{"formula": "barium calcium palladium oxide (BaCaPdO4)", "sg": "#10", "xc": "LDA", "compression modulus [GPa]": 104}
{"formula": "4H-SiC", "sg": "#186", "case": "uniaxial strain ε = +0.8% along [11-20]", "xc": "r²SCAN", "calculated energy band gap [eV]": 2.55, "lab value": "unstrained SiC (4H, P63mc): band gap = 3.1 eV (298 K)"}
{"formula": "beryllium silver titanium selenide (BeAg2TiSe4)", "sg": "#82", "xc": "HISS+SOC", "calculated minimum direct band gap [eV]": 2.724, "direction-averaged hole mass m_h (harmonic mean) [m0]": 1.183}
{"formula": "rubidium mercury oxide (Rb2HgO2)", "sg": "#139", "case": "-3% biaxial (110) strain at constant perpendicular cell length", "xc": "LDA", "calculated energy band gap [eV]": 2.05}
{"formula": "Ni2AgCuIn2 intermetallic", "sg": "#156", "case": "(11-20) in-plane biaxial strain of -3%", "xc": "r²SCAN", "lowest zone-center optical phonon frequency (negative if imaginary) [cm^-1]": 64.44}
{"formula": "Ga2CaSiN4", "sg": "#121", "xc": "PBEsol", "C13 [GPa]": 140.8, "C33 [GPa]": 133.3, "C44 [GPa]": 124.0, "ν_VRH": 0.302, "speed of sound (longitudinal, polycrystalline) [km s⁻¹]": 7.216, "transverse sound velocity v_t of the polycrystalline aggregate [km s⁻¹]": 3.844}
{"formula": "post-perovskite MgSiO3", "xc": "PBEsol+D3(BJ)", "cell volume per atom [Å3/atom]": 8.1, "lab value": "MgSiO3 (Pbca): volume = 10.41 Å³/atom (diffraction)"}
{"formula": "Ru2CuAl3 intermetallic", "sg": "#156", "xc": "r²SCAN", "calculated density [g cm⁻³]": 6.883, "average nearest-neighbor distance [Å]": 2.589, "a [Å]": 2.775, "lattice parameter c [Å]": 12.54, "Ru-site bond length averaged over the 12 nearest neighbours [Å]": 2.693}
{"formula": "hafnium molybdenum tungsten nitride (Hf3MoW2N6)", "sg": "#155", "xc": "BEEF-vdW", "remark": "doubtful: the cell and its end members may not have kept one structure", "excess enthalpy over a mechanical mixture of P-6m2 HfWN2 and P-6m2 HfMoN2 [meV per atom]": -6.587}
{"formula": "NiAs-type CrS", "sg": "#194", "case": "lattice fixed to that of NbS", "xc": "MACE-MPA-0 (machine-learned potential)", "remark": "without LO-TO splitting", "highest phonon wavenumber at q = 0 (without LO–TO splitting) [cm^-1]": 207}
{"formula": "Au2BeI3Br", "sg": "#8", "xc": "r²SCAN", "formation enthalpy [eV per atom]": -0.44}
{"formula": "Rb2GeF2Cl4", "sg": "#139", "xc": "r2SCAN+D3(BJ)-ATM", "static dielectric constant": 5.9}
{"formula": "ZrTe2Cl2", "sg": "#12", "xc": "vdW-DF3-opt1", "cell volume per atom [Å3/atom]": 27.1}
{"formula": "TaAgCu4 intermetallic", "sg": "#216", "xc": "r²SCAN", "formation enthalpy [eV per atom]": 0.11}
{"formula": "cobalt zinc germanide (Co2Zn2Ge)", "sg": "#164", "case": "uniaxial strain ε = -2.4% along [11-20]", "xc": "PBEsol+DMFT", "largest long-lived d-shell local moment in the paramagnetic state [Bohr magnetons]": 0.173, "largest equal-time local magnetic moment of any d shell [Bohr magnetons]": 1.351, "mass enhancement factor": 1.370}
{"formula": "NbAg2LiSe2S2", "sg": "#3", "xc": "HSE06", "average distance d_avg from Se to the 4 nearest atoms [Å]": 2.594, "average distance d_avg from S to the 4 nearest atoms [Å]": 2.472}